HfNbN2 (space group #187), [11-20] axis strained uniaxially by +2% by DFT (r2SCAN) → lowest optical-branch frequency at the BZ center (negative for an imaginary mode) 126.3 1/cm
CsCl-type CaCd by DFT-PBE → average volume per atom 28.4 Å³ per atom
Al4AsSb3 (space group #65) by DFT-PBEsol → E_form 0.13 eV atom⁻¹
MgCdS2 (space group P4/mmm) by DFT-PBEsol → E_form -0.99 eV atom⁻¹
RhCoAs (space group #62), [010] axis strained uniaxially by +3.6% by DFT (LDA) → magnetic moment per atom 0.00 μB per atom
WSSe, 2D slab by PET-OMat-S (machine-learned potential) → E_form -0.55 eV atom⁻¹
ScTaO4 (space group #115) by DFT (r2SCAN) → average volume per atom 10.6 Å³ per atom
Mg2SiO4 (space group #139) by MACE-MPA-0 (machine-learned potential) → E_form -2.59 eV atom⁻¹ [measured: Mg2SiO4 (Pnma): formation enthalpy = -2174 kJ/mol, or -3.2189 eV/atom (298 K)]
InTe (space group #12) by PBE+D3(BJ) → shortest distance between indium and a neighbouring atom 2.854 Å
MgHgS2 (space group P-4m2) by HSE06@PBE → calculated Eg^dir 2.123 eV
Mg4TiSiO8 (space group #216) by DFT (r2SCAN) → ρ 3.589 g/cc, mean nearest-neighbour distance 1.831 Å, unit cell dimension a 8.230 Å, average Ti-site bond length (4 nearest neighbors) 1.823 Å
Cd6As3Sb (space group #166) by DFT-PBEsol → E_form 0.13 eV atom⁻¹
WMnB8 (space group #10) by DFT (LDA) → calculated energy gap 0.00 eV
ZrW4C5 (space group P-6m2), on the lattice of NbW4C5 by DFT-PBE → DOS near EF (about ±0.2 eV) 0.335 states/eV per atom
rock-salt ZrN (space group #225) by DFT-PBE → DOS near EF (about ±0.2 eV) 0.342 states/eV per atom, Fermi velocity averaged over the Fermi surface 9.963 10⁵ m/s, Voigt–Reuss–Hill shear modulus 148.9 GPa, VRH Young's modulus 372.7 GPa, c11 532.4 GPa, c12 109.4 GPa [measured: shear modulus = 160 GPa, Young's modulus = 510 GPa (fcc), C11 = 471 GPa (295 K, neutron scattering), C12 = 88 GPa (rock salt)]
vacancy-ordered double perovskite Cs2PtCl6 by BLYP → average volume per atom 35.4 Å³ per atom [measured: volume = 29.41 Å³/atom (diffraction)]
Fe4AsP (space group #99), +2.4% equibiaxial strain in (001), other strain components zero by DFT-PBEsol → magnetic moment per atom 0.00 μB per atom
hexagonal Rb3Sb (space group P63/mmc), -1.5% uniaxial strain along [1-100] by MACE-MPA-0 (machine-learned potential) → average volume per atom 50.0 Å³ per atom
Mg3GeO4 (space group #8), +1.5% (010) biaxial strain by rev-vdW-DF2 → strain-induced change in total energy 2.165 meV/atom, average in-plane stress (tensile positive) 2.294 GPa
WSeTe, 2D slab by LAK → calculated Eg^dir 1.295 eV
NbMoS3Se (space group #156), at 1.5 GPa by GFN1-xTB (tight binding) → average volume per atom 16.8 Å³ per atom
InGa3Te4 (space group #156), +2% (0001) biaxial strain by PBE+D3(BJ) → strain along the (0001) plane normal -1.712 %
InGaAsSb (space group #160), [11-20] axis strained uniaxially by +0.75% by DFT-PBEsol → calculated energy gap 0.00 eV
InGa2Al2P5 (space group #44) by DFT-PBE → calculated Eg^dir 1.511 eV